* GeGaSbTe4 [R3m]: rVV10 V/N 30.1 Å3/atom
* VSe2 (vanadium diselenide) [Pa-3, #205], P = 3 GPa: SevenNet-l3i5 (machine-learned potential) V/N 19.3 Å3/atom
* LiAg3Cl2Br2 [P4mm]: GFN1-xTB (tight binding) V/N 22.4 Å3/atom
* Y6AlN7 [C2/m]: r2SCAN+rVV10 V/N 13.8 Å3/atom
* ordered Sn0.5Si1.5GeC [Pmm2, #25]: PBEsol V/N 16.3 Å3/atom
* InGaN2 [P-4m2]: PET-MAD-S 1.6 (machine-learned potential) V/N 13.4 Å3/atom
* ordered LiTa0.5Nb0.5O3 [R3, #146], biaxially strained by -1.2% in the (0001) plane: PBE V/N 10.6 Å3/atom
* YGdAs2 [R-3m, #166]: PET-OMat-S (machine-learned potential) V/N 25.2 Å3/atom
* ZrSrN2 [R-3m, #166]: PBE V/N 14.7 Å3/atom
* cubic strontium titanate [Pm-3m, #221], uniaxial [110] strain of -0.8%: PBE V/N 12.2 Å3/atom; vs expt.: unstrained SrTiO3 (Pm-3m): volume = 11.91 Å³/atom (diffraction)
* A7 antimony, uniaxial [11-20] strain of +1%: PBEsol V/N 29.6 Å3/atom; vs expt.: unstrained Sb (R-3m): volume = 30.21 Å³/atom (299 K, diffraction)
* BiMgSr2O6 [Fm-3m, #225]: MACE-MPA-0 (machine-learned potential) V/N 14.4 Å3/atom